Computed values

[PBEsol] TaW2Ru9 [P-3m1]: formation energy per atom = -0.08 eV per atom
[r2SCAN] α-Sr₂VO₄ [I4/mmm], (001) surface, d_slab = 6.3 Å: E_surf = 0.73 J m⁻²
[r2SCAN] TiMo2ReS8 [Pmm2], neutral Ti-on-Mo antisite (site 1 of 2), 24-atom cell, from the pure elements (remark: doubtful: it includes the strain energy of another functional's geometry): E_f = -2.46 eV
[HSE06@PBE] In₂AlPAs₂ [Imm2], (010) surface, d_slab = 18.7 Å: electron affinity = 3.76 eV
[PBE] rock salt zinc(II) oxide [Fm3̄m], neutral missing zinc atom, calculated in a cell of 32 atoms: mean outward relaxation of the nearest neighbours around the defect = 0.160 Å, greatest distance moved by any host atom = 0.160 Å
[PBEsol] CaB6 [Pm-3m], (110) surface, 11.7 Å film: WF = 5.10 eV; vs expt.: CaB6 (Pm-3m): work function = 2.95 eV (polycrystal, thermionic emission)
[LDA] ScIn₃O₆ [R3], lead dopant on an indium site (site 3 of 3), 1 out of 12: unit-cell parameter a = 5.446 Å, c-axis lattice parameter = 14.39 Å, average of the 6 shortest interatomic distances from the doping site = 2.310 Å, relative change in volume per atom = 1.278 %
[rVV10] WMoO₆ [Pmn2₁], 2D sheet, 2L: average nearest-neighbor distance = 1.791 Å, z_max − z_min of the atomic positions = 13.60 Å, average layer-to-layer distance = 7.165 Å
[vdW-DF-cx] TaWS₂Te₂ [Cm]: N(E) within ~0.2 eV of EF = 0.692 states/eV per atom
[r2SCAN+D3(BJ)] Bi₃SbTe₆ [Pm]: computed energy gap = 0.59 eV
[PBEsol] SnSi₅ [P3m1], neutral missing silicon atom (site 2 of 5), calculated in a cell of 24 atoms: mean outward relaxation of the nearest neighbours around the defect = -0.363 Å, greatest distance moved by any host atom = 0.881 Å
[PBEsol] YSc₂N₃ [P2/m]: unit-cell parameter a = 5.643 Å, lattice parameter b = 3.260 Å, c-axis lattice parameter = 7.979 Å
[optB86b-vdW] M'-yttrium tantalate, neutral missing tantalum atom, supercell size: 24 atoms, reference: pure elements (remark: doubtful: it includes the strain energy of another functional's geometry): E_f = 17.54 eV
[LDA] Hf₂SSe₃ [Pm]: conduction-band effective mass = 0.44 m_e
[HSE06] Al5InP3As3 [Cm], Si substituting for As (site 2 of 2), 11.1% Si: computed maximum gap around the Fermi energy = 1.271 eV, computed HOMO-LUMO gap = 0.000 eV
[PBE] Cd3Hg3Se2STe3 [Cm]: excess enthalpy over a mechanical mixture of R3m CdHgSeTe and R3m CdHgSTe = -0.560 meV/atom
[TPSS] Sb₃GaSe₄Te₂, bromine dopant on a selenium site (site 1 of 4) in a sheet, 1 out of 8 (remark: doubtful): total spin moment ms of the cell = 0.088 μB, maximum atom-resolved spin moment = 0.012 μB
[SevenNet-0 (machine-learned potential)] rock-salt TiN [Fm-3m], neutral N interstitial, 32-atom cell, Ti-rich: E_f = 6.53 eV
[TPSS] SnPt₃S₂Se₆, 2D sheet (remark: doubtful: it includes the strain energy of another functional's geometry): ΔE_mix vs. isostructural 2D Pt₂SSe₃ and 2D Sn₂SSe₃ = -8.119 meV/atom
[PBE] ZrTiH₂ [Pmmm]: N(E) within ~0.4 eV of EF = 0.607 states/eV per atom
[PBE] pyrochlore lanthanum dititanate [Fd3̄m], strontium dopant on a lanthanum site, 1 out of 8: unit-cell parameter a = 10.49 Å, average of the 2 shortest interatomic distances from the doping site = 2.310 Å, relative change in volume per atom = 0.218 %
[PET-OMAD-S (machine-learned potential)] Au₂In₃Sn [R3m], neutral gold-on-tin antisite, supercell size: 24 atoms, reference: pure elements: E_f = 0.29 eV
[r2SCAN] alpha-PbO2-type germanium oxide, (100) surface, d_slab = 8.6 Å: computed direct gap Eg,dir = 2.594 eV; vs expt.: bulk GeO2 (rutile, P42/mnm): band gap = 4.68 eV (10 K, optical absorption)
[LDA] InScS₃ [P6₃/mmc], (101̄0) surface, d_slab = 14.4 Å: electron affinity = 5.02 eV